With HSE06 hybrid DFT, we obtain for B1 CdS a calculated bandgap of 1.2 eV. When CdS (hexagonal, P63mc) is measured, the band gap is 2.53 eV.
With HSE06 hybrid DFT, we obtain for Zn2Fe3MoO8 (Cm) a calculated bandgap of 1.4 eV.
Calculations on BiZnO2I (P4mm) with r²SCAN+D4 yield a calculated bandgap of 2.3 eV.
Calculations on CsSc(SeO3)2 (P63mc) with DFT (PBE) yield a calculated bandgap of 4.0 eV. Experimentally, CsSc(SeO3)2 (Pnma) has an optical gap of 5.2 eV (298 K, UV-vis diffuse reflectance).
Calculations on K2YAuTe3 (P63/mmc) with DFT (PBE) yield a calculated bandgap of 0.0 eV.
With DD-r²SCANH with spin-orbit coupling, we obtain for CaLa2ZrO6 (R3) a calculated bandgap of 7.0 eV.
With HSE06 hybrid DFT, we obtain for NaSr4N2I3 (R3m) a calculated bandgap of 2.7 eV.
Calculations on Y2SeBr3 (Imm2) with HSE06 hybrid DFT yield a calculated bandgap of 0.0 eV.